According to DFT-LDA, cubic AuRh7 [Fm-3m] has a density of states within about 0.2 eV of the Fermi level of 1.665 states/eV per atom.

At the SCAN level, Ta3ZrW2C3 [P3m1] shows a density of states within about 0.2 eV of the Fermi level of 0.455 states/eV per atom.

According to DFT (r2SCAN), orthorhombic TiHf2VO8 [C222] (ε_biax = +2% in the (100) plane) has a spin polarisation near the Fermi level of 98.42 %, a largest spin moment on one atom of 0.880 μB and a mean in-plane stress, positive in tension of 4.171 GPa.

At the CHGNet 0.3.0 (machine-learned potential) level, brookite (titania) shows a volume of 11 Å³ per atom. In the lab, it shows a volume of 10.72 Å³/atom (diffraction).

According to DFT (PBEsol), monoclinic FeMnS3 [P21/m] has a mean distance from the Fe site to its 6 nearest neighbours of 2.284 Å.

According to r²SCAN+D3(BJ), tetragonal Na2Y2SbCl5 [I4/mmm] (P = 1 GPa) has a lattice constant a of 5.770 Å, a lattice constant c of 16.95 Å, a density of 3.076 g/cm³, a mean distance to the nearest neighbour of 2.729 Å and a mean distance from the Y site to its 6 nearest neighbours of 2.792 Å.

According to DFT-LDA, monoclinic HfZrSn2S8 [P2/m] (under +6.75% shear between [100] and [010]) has a calculated band gap of 0.0 eV.

According to Hartree-Fock, rhombohedral HgAlSbSe [R3m] has a calculated band gap of 5.9 eV.

According to r²SCAN+D3(BJ), orthorhombic GaB3N4 [Imm2] has a lattice constant a of 2.645 Å, a lattice constant b of 13.30 Å, a lattice constant c of 4.741 Å, a density of 3.149 g/cm³ and a mean distance to the nearest neighbour of 1.501 Å.

At the MACE-MPA-0 (machine-learned potential) level, trigonal Ni5AgIn9 [P31m] (ε_biax = +2% in the (0001) plane) shows an energy relative to the unstrained cell of 7.098 meV/atom and a mean in-plane stress, positive in tension of 2.887 GPa.

According to MACE-MPA-0 (machine-learned potential), monoclinic Na2InFeO4 [P2/m] has a bulk modulus of 99 GPa.

At the optB88-vdW level, monoclinic C18H16S2 [P21/c] (P = 3 GPa) shows a mean electron mass of 2.35 electron masses.

At the DFT (r2SCAN) level, rhombohedral CaPd4O8 [R-3m] (ε_biax = +1.5% in the (0001) plane) (remark: doubtful: the average over energy may be far from the value at the Fermi level itself, and can even change the other way) shows a density of states within about 0.4 eV of the Fermi level of 0.726 states/eV per atom.

At the rVV10 level, monoclinic C8H8Br4 [P21/c] (ε_biax = +2.25% in the (001) plane) (remark: doubtful) shows a mean electron mass of 3.18 electron masses.

At the DFT (PBEsol) level, tetragonal CuAgB2Se4 [I-4] (ε_biax = +1.5% in the (001) plane) shows a volume of 18 Å³ per atom.

According to DFT-LDA, cubic SrMoS3 [Pm-3m] (P = 6 GPa) has a volume of 20 Å³ per atom.

At the HLE17 level, C5H13Cl3N2Mn [P21] shows a net moment of 0.2 μB per atom.

According to DFT (PBEsol), Cs2CdSe2 [Ibam] (on the lattice of Cs2CdS2) has a calculated smallest direct gap of 2.301 eV.

According to rVV10, trigonal TiZrTaSe6 [P3m1] (ε_biax = -3% in the (0001) plane) has a density of states within about 0.2 eV of the Fermi level of 0.411 states/eV per atom, an energy relative to the unstrained cell of 17.98 meV/atom and a mean in-plane stress, positive in tension of -4.191 GPa.

According to hybrid DFT (HSE06), trigonal Li2AgF3 [P-3m1] has a calculated band gap of 3.9 eV.

According to PBEsol+D3, rhombohedral Ga3Al5PAs7 [R3m] (P = 1.5 GPa) has a calculated smallest direct gap of 1.327 eV.

According to DFT (PBEsol), monoclinic Zr2OsSi2 [C2/m] has an elastic Debye temperature of 444.6 K.

According to DFT (PBEsol), rhombohedral UCdO4 (ε_biax = +4.5% in the (0001) plane) has a lowest optical phonon at the zone centre (negative if imaginary) of 83.35 cm⁻¹, a mean electronic relative permittivity of 7.052, a long-wavelength refractive index (mean over directions) of 2.656 and a birefringence (extraordinary less ordinary index) of -0.295.

According to rVV10, C10H8 [P21/c] has a bulk modulus of 12 GPa.

According to hybrid DFT (HSE06), tetragonal Sr2HfNbS6 [P4/mmm] has a calculated band gap of 0.0 eV.

At the Stillinger-Weber (force field) level, tetragonal zinc(II) selenide (ZnSe) [P42/mnm] (ε_biax = +1.5% in the (100) plane) shows a volume of 25 Å³ per atom. In the lab, unstrained ZnSe (F-43m) shows a volume of 22.76 Å³/atom (diffraction).

According to DFT (r2SCAN), PdAg4Zn4 [I4/mmm] has a bulk modulus of 113 GPa.

According to DFT (PBEsol), tetragonal Ta4Re3 [I4/mmm] has a volume of 16 Å³ per atom.

According to SevenNet-l3i5 (machine-learned potential), monoclinic NiPd2CuSn4 [C2/m] has a bulk modulus of 92 GPa.

At the DFT-LDA level, trigonal ordered TiSe1.2Te0.8 [P-3m1] shows a density of states within about 0.4 eV of the Fermi level of 0.511 states/eV per atom.

According to MACE-MPA-0 (machine-learned potential), BaSrAl4O4Se4 [C222] has a volume of 23 Å³ per atom.

According to DFT (PBEsol), monoclinic Cd5HgS3Te3 [Cm] (ε_biax = +1.6% in the (001) plane) (remark: doubtful: the gap is so narrow that the bands may be inverted) has a mean electron mass of 0.05 electron masses.